Calculated properties

rhombohedral CuBiS2 (R3m)
functional: DFT-PBEsol
volume: 22.6 Å3/atom
lab value: CuBiS2 (Pnma): volume 21.85 Å³/atom (diffraction)

trigonal Mg4SSeTe2 (P3m1)
functional: MACE-MPA-0 (machine-learned potential)
compression modulus: 45 GPa

WVAs2Cl2 (P-6m2), at 4 GPa
functional: vdW-DF-cx
N(E) within ~0.2 eV of EF: 0.597 states/eV per atom

rhombohedral ordered InP0.5Sb0.5 (R3m)
functional: DFT-PBEsol
N(E) within ~0.2 eV of EF: 0.052 states/eV per atom

monoclinic MnCoTe2S2 (Pm)
functional: PET-OMat-S (machine-learned potential)
remark: without LO-TO splitting
highest phonon wavenumber at q = 0 (without LO–TO splitting): 338 cm⁻¹

rhombohedral Mg4Zn3O7 (R3m), +1% (0001) biaxial strain
functional: WC
calculated band gap: 2.29 eV

hexagonal VNbC2 (P-6m2), -1% (0001) biaxial strain
functional: DFT-PBEsol
N(E) within ~0.2 eV of EF: 0.517 states/eV per atom
average Fermi velocity: 4.041 10⁵ m/s
energy difference ΔE with respect to the unstrained lattice: 3.464 meV atom⁻¹
mean biaxial stress (tension positive): -5.152 GPa

cubic spinel MgV2O4
functional: DFT-HSE06
remark: not the ground state
largest single-site spin moment (m_max): 1.534 Bohr magnetons
lab value: ordered moment 0.47 μB (for V, the component along c, at a low temperature, by neutron diffraction, on a single crystal)